Calculated properties

Q: What does r2SCAN give for CoBe2 (Fd-3m)?
A: The bulk modulus is 165 GPa.

Q: What does r2SCAN+rVV10 give for orthorhombic GeS (Pnma)?
A: The volume is 21.1 Å³ per atom.
Measurements on it find a volume of 20.54 Å³/atom (diffraction).

Task: estimate the r2SCAN result for Ge₂TeS (#11).
Answer: volume 26.5 Å³ per atom

Q: What does r2SCAN give for the (100) face of Ti₈ON₃ (#65)?
A: The surface energy is 2.42 J/m².

Task: estimate the Boltzmann equation in the hybrid HSE06 result for MgZnSeS (P3m1) (temperature: 300).
Answer: mean lattice thermal conductivity at 300 K by the Boltzmann equation in HSE06 16.83 W/(m K), lattice thermal conductivity in its worst direction at 300 K by the Boltzmann equation in HSE06 13.24 W/(m K), ratio of the best direction's lattice thermal conductivity to the worst's at 300 K by the Boltzmann equation in HSE06 1.41, mean width of the phonons, as a share of their frequency, at 300 K by the Boltzmann equation in HSE06 1.04 % and share of the lattice thermal conductivity that is tunnelling between modes at 300 K by the Boltzmann equation in HSE06 0.40 %

Task: estimate the HSE06 result for SrO2 (Immm).
Answer: computed band gap 4.19 eV

Q: What does r2SCANh give for Ag₂BeSiTe₄ (#82)?
A: The energy of formation is -0.24 eV per atom.

Q: What does r2SCAN give for the (012) surface of Pd4GeSb (Pnma)?
A: The work function is 4.56 eV.

Q: What does phonons at Γ and the response to a field (r2SCAN+rVV10) give for BaGa₂SiSe₆ (#1)?
A: The static permittivity, as AMSET was given it is 12.8 and the polar phonon's effective energy is 16 meV.

Task: estimate the PBEsol result for Sm₂Cu₂Cd (#127).
Answer: phonon-limited resistivity at 300 K along the best direction 46.87 μΩ cm, ratio of the highest to the lowest resistivity by direction 1.11, phonon-limited resistivity at 77 K by Ziman's formula 10.55 μΩ cm, rise of the phonon-limited resistivity with temperature at 300 K 0.344 % per K, Drude lifetime of the electrons at 300 K 6.5 fs and plasma energy in PBEsol 3.85 eV

Task: estimate the r2SCAN+rVV10 result for Ba₃Bi₂O₆ (#139).
Answer: shear modulus 33 GPa and Young's modulus 88 GPa

Q: What does HSE06+D3 give for rock-salt MgSe (Fm-3m)?
A: The computed least direct gap is 3.94 eV, the density is 4.43 g/cm³ and the energy above competing phases is -723 meV/atom.
In the lab, it shows a density of 4.21 g/cm³ (rock salt). In the lab, MgSe (zinc blende, F-43m) shows a band gap of 4.05 eV (300 K).